hexagonal NiCo in No. 194 by PBE → maximum on-site magnetic moment 1.75 μ_B, magnetization 1.25 T, magnitude of the spin polarisation P at the Fermi energy 74 %, FM stabilisation energy against the most favourable competing order 69 meV per magnetic atom; vs experiment: NiCo (alloy, Fm-3m): ordered moment 1.8 μB (for Co, neutron diffuse scattering), saturation moment per atom 1.235 μB (magnetic induction)
Ba3MnO4 in R-3c by r2SCAN+rVV10 → maximum on-site magnetic moment 3.58 μ_B, magnetization 0.00 T, FM stabilisation energy against the most favourable competing order -16 meV per magnetic atom
Eu2IrH6Cl in R-3m by PBE → maximum on-site magnetic moment 6.69 μ_B, magnetization 1.14 T, FM stabilisation energy against the most favourable competing order 2 meV per magnetic atom
orthorhombic FeUB₄ in No. 65 by r2SCAN → maximum on-site magnetic moment 1.83 μ_B, magnetization 0.00 T, magnitude of the spin polarisation P at the Fermi energy 0.0 %, FM stabilisation energy against the most favourable competing order -5 meV per magnetic atom
orthorhombic sodium tetrachlorocobaltate (Na₂CoCl₄) in No. 62 by r2SCAN+U (remark: the magnetic order is undecided) → maximum on-site magnetic moment 2.59 μ_B, magnetization 0.00 T, FM stabilisation energy against the most favourable competing order 0.0 meV per magnetic atom
orthorhombic Sn₂MnF₆ in No. 58 by r2SCAN+U (remark: the magnetic order is undecided) → maximum on-site magnetic moment 4.25 μ_B, magnetization 0.00 T, FM stabilisation energy against the most favourable competing order 0.0 meV per magnetic atom
tetragonal CrCaO₂ in No. 123 by HSE06 → maximum on-site magnetic moment 2.78 μ_B, magnetization 0.00 T, FM stabilisation energy against the most favourable competing order -357 meV per magnetic atom
CrF2 in I4/mcm by r2SCAN+U → maximum on-site magnetic moment 2.88 μ_B, magnetization 0.00 T, FM stabilisation energy against the most favourable competing order -130 meV per magnetic atom; vs experiment: CrF2 (distorted rutile, P21/c): ordered moment 3.96 μB (for Cr)
triclinic Fe₅KO₆ in No. 1 by r2SCAN+U → maximum on-site magnetic moment 3.70 μ_B, magnetization 0.00 T, magnitude of the spin polarisation P at the Fermi energy 0.0 %, FM stabilisation energy against the most favourable competing order -42 meV per magnetic atom
LiCa3OsO6 in R-3c by r2SCAN → maximum on-site magnetic moment 1.32 μ_B, magnetization 0.00 T, FM stabilisation energy against the most favourable competing order -50 meV per magnetic atom; vs experiment: ordered moment 2.2 μB (for Os, neutron powder diffraction)
monoclinic Ni₂VHf₃Si₄ in No. 8 by r2SCAN → maximum on-site magnetic moment 1.28 μ_B, magnetization 0.00 T, magnitude of the spin polarisation P at the Fermi energy 0.0 %, FM stabilisation energy against the most favourable competing order -24.6 meV per magnetic atom
tetragonal CrCdCl₄ in No. 109 by PBE → maximum on-site magnetic moment 3.36 μ_B, magnetization 0.30 T, FM stabilisation energy against the most favourable competing order 8 meV per magnetic atom
Fe5Co4Ga in P63/mmc by r2SCAN → maximum on-site magnetic moment 3.05 μ_B, magnetization 0.00 T, magnitude of the spin polarisation P at the Fermi energy 0.0 %, FM stabilisation energy against the most favourable competing order -8 meV per magnetic atom
monoclinic TcCr₂Na₂O₆ in No. 8 by r2SCAN+U (remark: the magnetic order is undecided) → maximum on-site magnetic moment 2.41 μ_B, magnetization 0.28 T, FM stabilisation energy against the most favourable competing order -65 meV per magnetic atom
trigonal MnLiGeF₇ in No. 143 by r2SCAN+rVV10 (remark: the magnetic order is undecided) → maximum on-site magnetic moment 4.24 μ_B, magnetization 0.17 T, FM stabilisation energy against the most favourable competing order -16 meV per magnetic atom
tetragonal CoBeO₂ in No. 122 by r2SCAN → maximum on-site magnetic moment 2.31 μ_B, magnetization 0.00 T, FM stabilisation energy against the most favourable competing order -105 meV per magnetic atom
monoclinic Cu₂Ge₂O₇ in No. 12 by r2SCAN → maximum on-site magnetic moment 0.94 μ_B, magnetization 0.00 T
monoclinic manganese chromate (MnCrO₄) in No. 13 by r2SCANh → maximum on-site magnetic moment 2.52 μ_B, magnetization 0.00 T, FM stabilisation energy against the most favourable competing order -5 meV per magnetic atom; vs experiment: Mn0.5Cr0.5O2 (alloy, orthorhombically distorted rutile, CaCl2 type, Pnnm): saturation moment per atom 0.107 μB
rhombohedral V₃F₈ in No. 148 by r2SCAN+U → maximum on-site magnetic moment 1.78 μ_B, magnetization 0.62 T, magnitude of the spin polarisation P at the Fermi energy 100 %, FM stabilisation energy against the most favourable competing order 11 meV per magnetic atom
Rh2MnAl in Fm-3m by r2SCAN → maximum on-site magnetic moment 3.88 μ_B, magnetization 0.00 T, magnitude of the spin polarisation P at the Fermi energy 0.0 %, FM stabilisation energy against the most favourable competing order -20.1 meV per magnetic atom
VSBr in Pmmn by r2SCAN (remark: the magnetic order is undecided) → maximum on-site magnetic moment 1.79 μ_B, magnetization 0.33 T
orthorhombic iron phosphate (FePO₄) in No. 61 by r2SCAN+U → maximum on-site magnetic moment 3.85 μ_B, magnetization 0.00 T, FM stabilisation energy against the most favourable competing order -17 meV per magnetic atom; vs experiment: FePO4 (Pnma): ordered moment 4.15 μB (for Fe, at 2 K, by neutron diffraction, on a powder)
Na2CaGd2O5 in Cmcm by PBE → maximum on-site magnetic moment 6.79 μ_B, magnetization 0.00 T, FM stabilisation energy against the most favourable competing order -7 meV per magnetic atom
LaYOsIr3 in R-3m by r2SCAN → maximum on-site magnetic moment 0.17 μ_B, magnetization 0.03 T, magnitude of the spin polarisation P at the Fermi energy 8 %, FM stabilisation energy against the most favourable competing order 0.3 meV per magnetic atom